Computed values

Cr<sub>2</sub>TiS<sub>4</sub> in C2/m, No. 12 by GGA-PBEsol -> a-axis lattice constant 12.56 angstrom, unit cell dimension b 3.375 angstrom, cell parameter along the c axis 5.983 angstrom, ρ 4.161 g cm⁻³, mean nearest-neighbor separation 2.358 angstrom, lattice angle β of the conventional cell 118.1 °
PbAsO<sub>3</sub> in Fm-3m, No. 225, P = 8 GPa by GGA-PBEsol -> a-axis lattice constant 7.794 angstrom, ρ 9.262 g cm⁻³, mean nearest-neighbor separation 2.054 angstrom, minimum distance from Pb to its nearest neighbors 2.757 angstrom, longest Pb–X distance (X = first-shell neighbor) 2.757 angstrom, relative change in volume ΔV/V<sub>0</sub> -4.336 %
rutile WO<sub>2</sub> in P4<sub>2</sub>/mnm, No. 136, -2% (110) biaxial strain by GGA-PBEsol -> a-axis lattice constant 4.918 angstrom, cell parameter along the c axis 2.617 angstrom, ρ 11.33 g cm⁻³, mean nearest-neighbor separation 1.943 angstrom, minimum distance from O to its nearest neighbors 1.920 angstrom, longest O–X distance (X = first-shell neighbor) 2.033 angstrom [expt.: unstrained WO2 (δ, P21/c): density = 10.82 g/cm³ (theoretical (X-ray) density)]
Ba<sub>3</sub>Mn<sub>2</sub>O<sub>8</sub> in R-3m, No. 166 by r²SCAN -> a-axis lattice constant 5.716 angstrom, cell parameter along the c axis 21.44 angstrom, ρ 5.336 g cm⁻³, mean nearest-neighbor separation 1.915 angstrom [expt.: a = 5.711, c = 21.444 Å (295 K, diffraction), density = 5.25 g/cm³]